First-principles data

According to vdW-DF-C09, GaRhZr (P63/mmc) has an E_f of -0.79 eV/atom.
According to PBEsol, Ta3W13 (Amm2) (-1% uniaxial strain along [010]) has an average volume per atom of 16.0 Å³ per atom.
At the MACE-MPA-0 (machine-learned potential) level, GeMnNi (P63/mmc) shows an E_f of -0.26 eV/atom.
According to HSE06, GeLa4Si3 (Pmm2) (biaxially strained by -0.75% in the (001) plane) has a calculated band gap Eg of 0.00 eV.
At the LDA level, Cs4TiO4 (C2/m) (remark: doubtful) shows an average electron effective mass of 1.74 m₀.
At the rev-vdW-DF2 level, La2GeI2 (R-3m) (at 2 GPa) shows a calculated Eg^dir of 0.255 eV.
At the PET-MAD-S 1.6 (machine-learned potential) level, Ga4PbSr2Zn3 (P-4m2) (uniaxial [110] strain of +1.6%) shows a strain energy per atom of 1.064 meV/atom and a stress along the uniaxial loading direction (positive for tension) of 0.968 GPa.
According to PBEsol, Hg2Zn5S7 (I-4m2) has a mass per unit volume of 5.426 g cm⁻³, a mean nearest-neighbor separation of 2.370 Å, an a of 3.865 Å, a length of lattice vector c of 39.02 Å and an average S-site bond length (4 nearest neighbors) of 2.385 Å.
At the PBEsol level, NiSi2Ti (Cmcm) shows a mean density of states in a window of roughly ±0.2 eV centred on EF of 0.297 states/eV per atom, a polycrystalline shear modulus in the Voigt-Reuss-Hill approximation of 76.62 GPa, a Young's modulus E in the Hill approximation of 198.1 GPa, a ν_VRH of 0.293, a longitudinal wave velocity of the polycrystalline aggregate of 7.199 km s⁻¹ and a polycrystalline transverse sound velocity of 3.896 km s⁻¹.
At the BEEF-vdW level, STeY2 (P63/mmc) shows a lowest ω_opt(Γ) (< 0 if imaginary) of 74.16 1/cm.
At the r²SCAN level, CaYB2S6 (R-3) shows an a of 6.159 Å, a length of lattice vector c of 20.84 Å, a mass per unit volume of 2.496 g cm⁻³, a mean nearest-neighbor separation of 2.004 Å, a minimum first-shell distance around Ca of 2.840 Å and a d_max from Ca to its first coordination shell of 2.840 Å.
At the SevenNet-0 (machine-learned potential) level, CdNb8 (I4/mmm) shows a lowest ω_opt(Γ) (< 0 if imaginary) of 44.45 1/cm.
At the LDA level, NpSn3 (Pm-3m) (biaxially strained by +1.5% in the (001) plane) shows an average volume per atom of 23.5 Å³ per atom. As measured, unstrained NpSn3 (Pm-3m) has a volume of 24.77 Å³/atom (diffraction).
According to r²SCAN, Ge2Lu2Te7 (C2/m) has an E_f of -0.50 eV/atom.
At the HSE06 level, O4TiV (P212121) shows a maximum atom-resolved spin moment of 0.818 μB.
According to PBEsol, B4CoFe2La2Pt (C222) has a mean density of states in a window of roughly ±0.2 eV centred on EF of 0.501 states/eV per atom.